Simulation summary

crystal & symmetry & method & result & experimental value \\
\hline
cubic vacancy-ordered double perovskite Rb2TeI6 & - & DFT (PBEsol) & a-axis lattice constant 11.513 Å & - \\
NaGe3P3 & Pmc21 & r2SCAN meta-GGA & a-axis lattice constant 3.633 Å; cell length b 8.423 Å; cell length c 10.448 Å & a = 3.628, b = 8.407, c = 10.332 Å (93 K, diffraction, on the paper's own axes) \\
URu2Si2 & I4/mmm, tetragonal & optB86b-vdW & a-axis lattice constant 4.134 Å; cell length c 9.514 Å & a = 4.124, c = 9.582 Å (body-centred tetragonal, 4.2 K, quoted earlier experiment) \\
zircon-type HoVO4 & - & optB88-vdW & a-axis lattice constant 7.125 Å; cell length c 6.287 Å & a = 7.123, c = 6.289 Å (zircon, powder XRD) \\
LiAl(PO4)(OH) & P-1, triclinic & revPBE & a-axis lattice constant 5.130 Å; cell length b 5.300 Å; cell length c 7.195 Å; α 106.61 degrees; angle between the a and c axes 109.09 degrees; γ 98.02 degrees & a = 5.18, b = 7.15, c = 5.04 Å (triclinic montebrasite, structure determination from earlier work, on the paper's own axes) \\
zinc-blende BeSe & F-43m, cubic & r²SCAN+D3 & a-axis lattice constant 5.133 Å & a = 5.14 Å (cF8) \\
Heusler Pd2ZrIn & - & rVV10 & a-axis lattice constant 6.672 Å & a = 6.553 Å (polycrystal, powder X-ray diffraction) \\
L12 PdAu3 & Pm-3m & rVV10 & a-axis lattice constant 4.144 Å & - \\
Ba2InSbSe5 & Cmc21, orthorhombic & AM05 & a-axis lattice constant 4.287 Å; cell length b 19.031 Å; cell length c 13.099 Å & a = 4.305, b = 18.968, c = 13.034 Å (153 K, diffraction, on the paper's own axes) \\
chalcopyrite ZnGeP2 & I-42d & BEEF-vdW & a-axis lattice constant 5.524 Å; cell length c 10.874 Å & a = 5.466, c = 10.722 Å (single crystal) \\
AgAuTe4 & P2/c, monoclinic & PBE+D3 & a-axis lattice constant 8.877 Å; cell length b 4.359 Å; cell length c 10.134 Å; angle between the a and c axes 124.33 degrees & b = 4.478 Å (X-ray structure refinement, on the paper's own axes) \\
B2 ScCu & Pm-3m & revPBE+D3 & a-axis lattice constant 3.180 Å & a = 3.257 Å (experimental lattice constant quoted from earlier work) \\
USi2 & I41/amd & r²SCAN+D3 & a-axis lattice constant 3.921 Å; cell length c 14.327 Å & a = 3.922, c = 14.154 Å \\
alamosite (PbSiO3) & - & AM05 & a-axis lattice constant 11.319 Å; cell length b 7.111 Å; cell length c 13.120 Å; angle between the a and c axes 119.57 degrees & a = 11.195, b = 7.037 Å (single crystal, single-crystal X-ray diffraction, on the paper's own axes) \\
alpha-Co2Si & - & LAK & a-axis lattice constant 4.895 Å; cell length b 3.784 Å; cell length c 7.170 Å & a = 4.906, b = 3.729, c = 7.09 Å (powder, Guinier X-ray diffraction, on the paper's own axes) \\
TmZn & Pm-3m & rev-vdW-DF2 & a-axis lattice constant 3.487 Å & a = 3.515 Å (CsCl type, X-ray powder diffraction) \\
BaHgSe2 & Pmc21, orthorhombic & revTPSS & a-axis lattice constant 4.414 Å; cell length b 14.893 Å; cell length c 7.634 Å & a = 4.358, b = 14.881, c = 7.59 Å (153 K, diffraction, on the paper's own axes) \\
Na2MoO4 & Fd-3m, cubic & PBE+U & a-axis lattice constant 9.222 Å & a = 9.109 Å (298 K, diffraction) \\
CuAlTe2 & I-42d, tetragonal & r²SCAN0 & a-axis lattice constant 6.058 Å; cell length c 11.917 Å & a = 5.976, c = 11.8 Å (chalcopyrite, 298 K) \\
Rb2In2(Te4O10)(TeO3)2 & P-1, triclinic & DFT (PBE) & a-axis lattice constant 5.867 Å; cell length b 7.790 Å; cell length c 11.318 Å; α 79.45 degrees; angle between the a and c axes 89.64 degrees; γ 71.78 degrees & - \\
Ga2Sn2S5 & Pna21 & LAK & a-axis lattice constant 12.840 Å; cell length b 6.440 Å; cell length c 11.185 Å & a = 12.41, b = 6.22, c = 10.88 Å (diffraction, on the paper's own axes) \\
Heusler Ru2MnGa & Fm-3m & DFT-LDA & a-axis lattice constant 5.863 Å & a = 5.992 Å (L21, 298 K) \\
BaZnOS & Cmcm & DFT (PBE) & a-axis lattice constant 3.975 Å; cell length b 13.029 Å; cell length c 6.168 Å & a = 3.962, b = 12.854, c = 6.117 Å (240 K, diffraction, on the paper's own axes) \\
MnBr2 & P-3m1, trigonal & MS2 & a-axis lattice constant 3.843 Å; cell length c 6.667 Å & a = 3.868 Å (CdI2 type) \\